crystal, symmetry, case, theory, remark, result, lab value
rutile (titanium(IV) oxide), -, -, DFT-LDA, -, theoretical energy band gap 1.8 eV, "band gap 3.05 eV (rutile, crystalline)"
TaNb₇C₄N₄, C2, +2.4% biaxial (001) strain at constant perpendicular cell length, MACE-MPA-0 (machine-learned potential), -, elastic strain energy 25.61 meV per atom; mean in-plane normal stress in the tension-positive convention 13.93 GPa, -
CdBe₄STe₄, Imm2, -, PBE+D3(BJ), -, orientationally averaged effective hole mass (harmonic average) 0.298 m_e, -
sodium ferrate(V) (Na₃FeO₄), Pmn2₁, +0.8% equibiaxial strain in (001), DFT-LDA, -, lattice parameter a 8.885 Å; unit cell dimension b 4.681 Å; c-axis lattice parameter 4.607 Å; mass density 3.273 g/cc; mean nearest-neighbor separation 1.920 Å; minimum first-shell coordination distance d_min of O 1.686 Å, -
GeSi₃O₈, P2/m, -, HSE06@PBE, -, theoretical energy band gap 5.5 eV, -
MgCd₂ZnSe₄, Amm2, -, r2SCAN meta-GGA, doubtful: it includes the strain energy of another functional's geometry, formation energy from the elements -0.9 eV atom⁻¹, -
YRh₅, P6/mmm, -, r2SCAN meta-GGA, -, average DOS within approximately ±0.2 eV of the Fermi level 1.128 states/eV per atom, -
TaWS₈, P422, -, DFT (PBE), -, formation energy from the elements -0.4 eV atom⁻¹, -
TiNiSi, F-43m, +1.6% uniaxial strain along [111], DFT (PBE), -, elastic strain energy 2.708 meV per atom; uniaxial stress (tension positive) 3.908 GPa, -
Ga₂PAs, P4̄m2, +0.5% equibiaxial strain in (100), PW91, -, average volume per atom 23 Å³/atom, -
PbSiAs₂, R3m, +0.75% equibiaxial strain in (0001), r2SCAN+D3(BJ), -, theoretical energy band gap 0.0 eV, -
barium iron tantalate (Ba₂FeTaO₆), P4/mmm, +3% equibiaxial strain in (001), DFT (PBE), not the ground state, strain perpendicular to the (001) plane -2.893 %, -
ZrW₂Mo, P2/m, under an applied pressure of 10 GPa, DFT (PBE), -, average volume per atom 16 Å³/atom, -
InGaAs₂, P3m1, -3% biaxial (101̄0) strain at constant perpendicular cell length, PET-OMat-S (machine-learned potential), -, lowest zone-centre optic mode frequency (negative when imaginary) 33.35 cm^-1, -
trigonal elemental selenium, P3₂21, -, HSE06@PBE, -, "theoretical direct gap Eg,dir 1.083 eV", smallest direct gap 1.95 eV (at an unstated temperature)
MgZnNF, P3m1, -, DFT (PBE), -, theoretical energy band gap 0.0 eV, -
AgLaO₂, R3̄m, -, DFT (PBEsol), -, mass density 7.655 g/cc; mean nearest-neighbor separation 2.458 Å; lattice parameter a 3.715 Å; c-axis lattice parameter 15.18 Å; avg. NN distance at the Ag site (6 neighbors) 2.561 Å, -
In2Si2O7, Fd-3m, -, DFT (PBE), -, orientationally averaged effective hole mass (harmonic average) 1.672 m_e, -
TaVMoO8, Cm, at 2.5 GPa, MACE-MPA-0 (machine-learned potential), -, average volume per atom 14 Å³/atom, -
LaScSi₂O₇, C2, -, r2SCAN meta-GGA, doubtful, orientationally averaged effective hole mass (harmonic average) 2.651 m_e, -
Ti2NiAl5, P2, -, DFT (PBE), -, average DOS within approximately ±0.2 eV of the Fermi level 0.610 states/eV per atom, -
zinc-blende GaAs, F-43m, -, DFT (PBEsol), -, lattice parameter a 5.690 Å; mass density 5.215 g/cc; mean nearest-neighbor separation 2.464 Å; minimum first-shell coordination distance d_min of As 2.464 Å; distance from As to its farthest first-shell neighbor 2.464 Å, "a = 5.65 Å (zincblende, 298 K), density 5.31 g/cm³ (cubic, 298 K)"
Zn₄SSe₃, Cm, -, DFT-LDA, -, formation energy from the elements -0.7 eV atom⁻¹, -
demicheleite-(Br) (bismuth thiobromide), Pnma, -2% equibiaxial strain in (010), PET-MAD-S 1.6+D3(BJ) (machine-learned potential), -, average volume per atom 27 Å³/atom, unstrained BiSBr (Pnma): volume 26.00 Å³/atom (diffraction)